Calculated properties

## AgBiP2Se6 (R-3), on the r2SCAN+rVV10 structure
r²SCANh results
computed smallest direct band-gap energy Eg,dir: 2.16 eV
expt.: smallest direct gap 1.67 eV (at 20 K, by thermoreflectance, on a thin flake)

## antifluorite Mg₂Si
r2SCAN results
longitudinal sound velocity: 7.98 km s⁻¹
transverse sound speed cT: 5.07 km s⁻¹
θD: 601 K
expt.: Debye temperature 450 K

## cristobalite-like BPO₄
BLYP results
computed band gap: 7.2 eV

## B2 CsCl
r²SCANh results
computed smallest direct band-gap energy Eg,dir: 6.63 eV
expt.: band gap 8.4 eV (approximate, exciton absorption not clearly separated, optical absorption)

## Fe2B2O5 (P-1)
vdW-DF-cx results
unit-cell edge length a: 3.072 Å
b: 6.480 Å
c: 8.835 Å
lattice angle α: 102.51 deg
angle between the a and c axes: 87.97 deg
angle between the a and b axes: 94.78 deg
expt.: a = 3.239, b = 6.168, c = 9.387 Å (single crystal, single-crystal X-ray diffraction, on the paper's own axes)

## orthorhombic Cs1 Lu7 Se11 (Cmce)
PBEsol results
unit-cell edge length a: 15.740 Å
b: 13.725 Å
c: 19.357 Å
expt.: a = 15.849, b = 13.858, c = 19.509 Å (293 K, diffraction, on the paper's own axes)

## rocksalt ThC
r²SCAN+D4 results
formation energy from the elements: -0.4 eV atom⁻¹
expt.: formation enthalpy -123.8 kJ/mol, or -0.6418 eV/atom (298 K, standard enthalpy of formation)

## orthorhombic Cd1 Cs1 Se3 Tb1 (Cmcm)
r²SCAN+D3 results
average volume per atom: 31 Å^3/atom
expt.: volume 31.23 Å³/atom (153 K, diffraction)

## orthorhombic Sb2Se3 (Pnma)
PBEsol, harmonic, on the crystal relaxed again in that results
remark: without LO-TO splitting
highest Γ-point phonon frequency: 215 1/cm
expt.: highest zone-centre phonon 213 cm⁻¹ (at 300 K, by Raman spectroscopy, on a single crystal)

## B19 TiPd
r2SCAN results
average volume per atom: 16 Å^3/atom
expt.: TiPd (Pm-3m): volume 16.08 Å³/atom (diffraction)

## tetragonal Cu2 O5 S2 Sc2 Sr3 (I4/mmm)
RPBE results
average volume per atom: 16 Å^3/atom
expt.: volume 15.42 Å³/atom (diffraction)

## rhombohedral AgTaO₃ (R3c)
PBE+D3 results
average volume per atom: 12 Å^3/atom
expt.: volume 12.10 Å³/atom (diffraction)